Simulation summary

According to DFT (PBEsol), Sc$_{2}$YAl$_{2}$N$_{5}$ (space group R3m, no. 160) has a c$_{44}$ of 141.5 GPa, a ν (Hill average) of 0.229, a polycrystalline longitudinal elastic wave velocity v$_{l}$ of 9.186 km/s, a polycrystalline transverse sound velocity of 5.444 km/s and a Debye temperature Θ$_{D}$ from the average sound velocity of 816.3 K.
At the LDA (VWN) level, TeSbI (space group P3m1) shows a calculated bandgap energy of 0.80 eV. Experimentally, TeSbI (phase not stated) has an optical gap of 1.28 eV (in the basal plane, E perpendicular to c).
At the optB88-vdW level, TiCu (space group Cmmm, no. 65) shows a volume per atom of 14.2 A^3/atom. In experiments on TiCu (P4/mmm), the volume is 14.08 Å³/atom (diffraction).
According to DFT-LDA, ordered LiNbSe$_{1.5}$Te$_{0.5}$ (space group P3m1, no. 156) has a bulk modulus B of 72 GPa.
At the r2SCAN meta-GGA level, TaW$_{7}$ (space group P4/mmm, no. 123) (remark: without LO-TO splitting) shows a maximum zone-center phonon frequency (no LO-TO splitting) of 222 1/cm.
According to HISS, Mg$_{2}$Pd$_{2}$Ga (space group Immm, no. 71) has a Debye temperature Θ$_{D}$ from the average sound velocity of 283.1 K.
At the rVV10 level, AsNS$_{2}$F$_{6}$ (space group C2/m, no. 12) (at 0.5 GPa) shows a minimum optical phonon frequency ω$_{min}$ at the Γ point (imaginary modes negative) of 57.72 1/cm.
At the DFT-LDA level, Pb4SeS2Te (space group Cmmm) shows a Debye temperature Θ$_{D}$ from the average sound velocity of 220.8 K.
According to r2SCAN meta-GGA, MgScCu$_{2}$ (space group Fm$\bar{3}$m, no. 225) has a N(E) within ~0.2 eV of E$_{F}$ of 0.624 states/eV per atom, an avg. Fermi velocity v$_{F}$ of 5.386 10⁵ m/s, a G$_{H}$ of 41.93 GPa, a polycrystalline Young's modulus (Hill) of 108.5 GPa, a c$_{11}$ of 124.5 GPa and a c$_{12}$ of 69.82 GPa.
At the r2SCAN meta-GGA level, Y$_{2}$SiSe (space group R$\bar{3}$m, no. 166) (on the lattice of Sc2SiSe) shows a N(E) within ~0.2 eV of E$_{F}$ of 0.229 states/eV per atom, an avg. Fermi velocity v$_{F}$ of 5.250 10⁵ m/s, a direction-averaged Drude plasma frequency of 2.899 eV, an intraband plasma energy for polarisation parallel to the basal plane of 3.164 eV, a c-axis unscreened plasma energy of 2.280 eV and a ρ × λ (directional average) of 33.68 10⁻¹⁶ Ω m².
At the r2SCAN meta-GGA level, Mg$_{3}$PtGa$_{3}$Ge$_{2}$ (space group P$\bar{6}$2m, no. 189) shows a phonon-limited basal-plane resistivity at room temperature of 17.47 uOhm cm, a c-axis resistivity due to electron-phonon scattering at room temperature of 11.13 uOhm cm, a total EPC strength λ of 0.258 and a mean free path of electrons at room temperature of 16.73 nm.
According to vdW-DF3-opt2, Si$_{3}$GeSn$_{2}$ (space group P3m1, no. 156) has a N(E) within ~0.2 eV of E$_{F}$ of 0.033 states/eV per atom.
According to MACE-MPA-0 (machine-learned potential), YSc$_{2}$InN$_{4}$ (space group I$\bar{4}$m2, no. 119) (-1.6% biaxial strain in the (001) plane) has an energy difference ΔE with respect to the unstrained lattice of 7.669 meV/atom and an avg. in-plane stress (+ = tension) of -6.200 GPa.
At the DFT (PBEsol) level, CdB$_{2}$PbO$_{6}$ (space group R$\bar{3}$, no. 148) (-1.2% biaxial strain in the (10-10) plane) shows a volume per atom of 11.1 A^3/atom.
At the r2SCAN meta-GGA level, AgAl4Si (space group I41/amd) shows a phonon-limited basal-plane resistivity at room temperature of 24.91 uOhm cm, a c-axis resistivity due to electron-phonon scattering at room temperature of 23.57 uOhm cm, a total EPC strength λ of 0.554 and a mean free path of electrons at room temperature of 7.430 nm.
According to r²SCAN+rVV10, 2H-VSe$_{2}$ (space group P6$_{3}$/mmc, no. 194) has an enthalpy of formation of -0.85 eV/atom.
According to PET-MAD-S 1.6 (machine-learned potential), Zr$_{2}$CoSi$_{2}$ (space group C2/m, no. 12) (+1.6% uniaxial strain along [010], other dimensions held) has a minimum optical phonon frequency ω$_{min}$ at the Γ point (imaginary modes negative) of 118.2 1/cm.
According to DFT-LDA, GeSi3 (space group P2/m) (remark: doubtful: the gap is so narrow that the bands may be crossed or inverted) has a calculated min. direct gap of 0.298 eV.
At the DFT (PBEsol) level, TiWSSe$_{3}$ (space group P3m1, no. 156) shows a N(E) within ~0.2 eV of E$_{F}$ of 0.322 states/eV per atom.
According to rVV10, TlAlSSe (space group Pm, no. 6) has a minimum optical phonon frequency ω$_{min}$ at the Γ point (imaginary modes negative) of 28.37 1/cm.
According to MACE-MPA-0 (machine-learned potential), Mg$_{2}$HgZn$_{3}$O$_{6}$ (space group P3m1, no. 156) has a volume per atom of 13.2 A^3/atom.
According to GLLB-SC, ordered K$_{1.5}$Rb$_{0.5}$GeAs$_{2}$ (space group Cm, no. 8) has a calculated bandgap energy of 2.10 eV.
At the r2SCAN meta-GGA level, BaZnGa$_{2}$Mg (space group I$\bar{4}$m2, no. 119) shows a (ρλ)_c of 13.93 10⁻¹⁶ Ω m².
At the r2SCAN meta-GGA level, Al$_{3}$AsSb$_{2}$ (space group P3m1, no. 156) (at 1 GPa) shows a volume per atom of 26.8 A^3/atom.